Computed values

According to rMS-RPBEl, Mg2MoO5 in Cmcm, No. 63 has a volume of 12.3 Å³/atom.
At the TM level, Ga2AlP2Sb in I-4m2, No. 119 (external pressure of 4.5 GPa) (remark: doubtful: the cell may not be fully relaxed) shows a volume of 21.5 Å³/atom.
At the HISS level, HfV3P2 in I4mm, No. 107 (+0.75% biaxial strain parallel to (110)) shows a volume of 13.8 Å³/atom.
At the SCAN+rVV10 level, GaSi3C3N in Pm shows a volume of 10.5 Å³/atom.
At the HSE06 level, PtNiSi in P42/mmc, No. 131 shows a volume of 13.8 Å³/atom.
According to rVV10, Ti3S2O4 in C2/m has a volume of 15.5 Å³/atom.
At the HSE06 level, MgAg2SnSe4 in I-42m, No. 121 shows a volume of 27.6 Å³/atom.
At the MACE-MPA-0 (machine-learned potential) level, Sr2Nb2O7 in C2/m, No. 12 shows a volume of 18.6 Å³/atom. In experiments on Sr2Nb2O7 (Cmc21), the volume is 13.58 Å³/atom (diffraction).